{"formula": "Al4 C5 Hf1 Zr1", "sg": "R3m", "case": "at 1.5 GPa", "xc": "LDA", "lattice constant a [Å]": 3.295, "lattice constant c [Å]": 40.40, "density ρ [g cm⁻³]": 5.742, "avg. NN distance rNN [Å]": 2.063, "shortest Al–X distance (X in the first shell) [Å]": 1.924, "longest center-to-vertex distance in the Al coordination polyhedron [Å]": 2.154}
{"formula": "Al2 Co1 Cu1", "sg": "P4/mmm", "xc": "PBEsol", "remark": "doubtful: it includes the strain energy of another functional's geometry", "formation energy from the elements [eV/atom]": -0.43}
{"formula": "Cr1 Pt1 Ti2", "sg": "Fm-3m", "xc": "PBEsol", "density ρ [g cm⁻³]": 10.05, "avg. NN distance rNN [Å]": 2.640, "lattice constant a [Å]": 6.096, "Cr-site bond length averaged over the 8 nearest neighbours [Å]": 2.640}
{"formula": "In2 Na1", "sg": "I4/mmm", "xc": "PBEsol", "bulk modulus [GPa]": 29}
{"formula": "Co2 Ni5", "sg": "Immm", "case": "uniaxial [100] strain of +1%", "xc": "PET-OMat-S (machine-learned potential)", "strain energy [meV/atom]": 0.854, "stress along the uniaxial loading direction (positive for tension) [GPa]": 2.472}
{"formula": "Ge1 Ni1 Si1 Ta1", "sg": "Pm", "xc": "PET-OMat-S (machine-learned potential)", "volume [A^3/atom]": 14.8}
{"formula": "2H-YCuO2", "sg": "P6_3/mmc", "case": "at 9 GPa", "xc": "PBE", "volume [A^3/atom]": 14.6}
{"formula": "MgZn3O4", "sg": "I-42m", "xc": "PBE0@PBE", "calculated min. direct gap [eV]": 3.836, "lab value": "Mg0.25Zn0.75O (alloy, wurtzite, P63mc): band gap = 3.8 eV (film, 300 K, optical absorption)"}